Computed values

Compound; Symmetry; System; Method; Remark; Result; experiment
SnSi3Ge6; Cm; at 4 GPa; LDA; -; calculated energy band gap 0.25 eV; -
In2PSb; Pmc21; -; GGA-PBEsol; -; Debye temperature from elastic constants 229.4 K; -
LuCuSe2; C2/m; -; PET-OMAD-S (machine-learned potential); -; "Hill-averaged shear modulus GH 23.92 GPa; VRH Young's modulus 62.24 GPa; isotropic Poisson ratio (VRH) 0.301; isotropic aggregate VP 3.296 km/s; S-wave velocity of the polycrystalline material 1.758 km/s; Debye temperature from elastic constants 211.0 K"; -
CCl4; I-42m; -; vdW-DF-cx; -; heat of formation -0.31 eV atom⁻¹; -
Sr2Pd3; Immm; -; MACE-MPA-0 (machine-learned potential); without LO-TO splitting; top zone-centre optical mode 167 cm⁻¹; -
ScGe; Cmcm; -; r2SCAN+D3(BJ)-ATM; -; calculated energy band gap 0.00 eV; -
AlGa3Se4F4; P3m1; -; HSE06+D3(BJ); doubtful; hole conductivity effective mass (directional harmonic mean) 0.440 m0; -
Pd3AuSn2; P-3m1; -; r²SCAN; -; V/N 17.3 Å³ per atom; -
LuCuAl; P63mc; on the lattice of LuCuSn; BEEF-vdW; -; calculated energy band gap 0.00 eV; -
V5Al; Cmmm; -; PET-MAD-S 1.6 (machine-learned potential); -; V/N 13.7 Å³ per atom; -
Zr3MnO; Pm-3m; -3% uniaxial strain along [110]; GGA-PBEsol; -; V/N 16.6 Å³ per atom; -
bcc Li; -; -1.2% uniaxial strain along [001]; PET-OMAD-S (machine-learned potential); -; V/N 20.2 Å³ per atom; unstrained Li (Im-3m): volume = 21.63 Å³/atom (293 K, diffraction)
NdHI2; P63/mmc; -; r2SCAN+D3(BJ); -; V/N 28.3 Å³ per atom; -
MgCdZn2Se4; P-42m; -; GGA-PBEsol; -; electron band mass 0.11 m0; -
SrCa2NSb; P4/mmm; -; HSE12; -; calculated energy band gap 1.22 eV; -
IrPtNiAl3; P4mm; -; r²SCAN; -; calculated energy band gap 0.00 eV; -
YLuPAsO8; I-4m2; -; LDA+U; -; calculated energy band gap 4.25 eV; -
K3Bi3Te2SSe3; Cm; -; GGA-PBEsol; -; heat of formation -0.72 eV atom⁻¹; -
Ti2TaVGe2; P-4m2; on the lattice of Ti2ZrVGe2; LDA; -; calculated energy band gap 0.00 eV; -
FeMnNi; I4mm; on the lattice of FePdNi; PBEsol+SOC; -; net magnetization 2.22 μB per atom; -
LuIn2Te2S2; Cm; -; r2SCAN+SOC; -; heat of formation -0.96 eV atom⁻¹; -
MgScPtAu; F-43m; on the lattice of MgScPtCu; r²SCAN; without LO-TO splitting; top zone-centre optical mode 301 cm⁻¹; -
Au3Cu5; Cmmm; at 9 GPa; PET-MAD-S 1.6 (machine-learned potential); without LO-TO splitting; top zone-centre optical mode 231 cm⁻¹; -
YAu2Si2; I4/mmm; -; HISS; -; V/N 18.2 Å³ per atom; -
Ga2Si2O7; C2/m; on the lattice of Al2Si2O7; r²SCAN; -; "lowest zone-center optical phonon frequency (negative if imaginary) -69.33 cm⁻¹; mean electronic dielectric constant ε∞ 3.174; direction-averaged n(0) 1.782"; -
MgCd2Se2Te; Cm; -; r2SCAN0; -; calculated energy band gap 2.75 eV; -
Ti6PdIn; Pm-3; -; GGA-PBEsol; without LO-TO splitting; top zone-centre optical mode 306 cm⁻¹; -
RbIn4I5; I4/m; +2.25% biaxial strain in the (001) plane, other dimensions held; r2SCAN+rVV10; -; "E(ε) − E(0) 5.605 meV per atom; ⟨σ∥⟩ (tension positive) 0.873 GPa"; -
TiPdB; P-3m1; -; MACE-MPA-0 (machine-learned potential); -; heat of formation -0.68 eV atom⁻¹; -
HfSnO4; C2/c; +1.5% biaxial strain in the (100) plane; DD-r2SCANH; -; calculated energy band gap 5.61 eV; -
In2Ga2TiN5; R3m; -; HSE; -; net magnetization 0.09 μB per atom; -
ScAuOSe; Cmme; -; MACE-MPA-0 (machine-learned potential); -; V/N 17.4 Å³ per atom; -